Calculated properties

Compound & Space group & Method & Remark & Energy of formation [eV per atom] & observed \\
\hline
CaFeRhP2 & I-4m2 & GGA-PBEsol & - & -1.0 & - \\
Cd$_5$HgS$_5$Te & P3m1 & MS0 & - & -0.5 & - \\
ordered Sn$_{0.5}$Ge$_{2.5}$C & Pmm2 & GGA-PBEsol & - & 0.4 & - \\
Al3SbAs2 & P-3m1 & HSE06 & - & -0.2 & - \\
NaPb$_2$Fe$_2$N$_3$ & C2/c & r²SCAN & doubtful & 0.3 & - \\
Ga$_4$C$_3$ & R-3m & GGA-PBEsol & - & 0.5 & - \\
ordered PbS$_{0.2}$Te$_{0.8}$ & R-3m & MS2 & - & -0.4 & - \\
Fe$_5$Ir & Amm2 & HSE06 & doubtful: it includes the strain energy of another functional's geometry & 0.4 & - \\
LaAgIn5 & P4/mmm & rev-vdW-DF2 & doubtful: it includes the strain energy of another functional's geometry & -0.3 & - \\
andalusite (Al$_2$SiO$_5$) & - & GGA-PBEsol & - & -3.1 & formation enthalpy -2592 kJ/mol, or -3.358 eV/atom (298 K, NIST-JANAF thermochemical tables) \\
Cd$_2$Ge$_2$Sb$_3$P & C2 & HSE06 & doubtful: it includes the strain energy of another functional's geometry & 0.0 & - \\
Y2CoIr2Au & C2/m & LDA & doubtful: it includes the strain energy of another functional's geometry & -0.6 & - \\
SrCaS4 & P4/nbm & BLYP+D3 & doubtful: it includes the strain energy of another functional's geometry & -1.7 & - \\
HfMoSe4 & P-3m1 & optB88-vdW & - & -0.9 & - \\
Pd$_5$PbAs & P4/mmm & WC & doubtful: it includes the strain energy of another functional's geometry & -0.3 & - \\
VWIn & P3m1 & MACE-MPA-0 (machine-learned potential) & - & 0.4 & - \\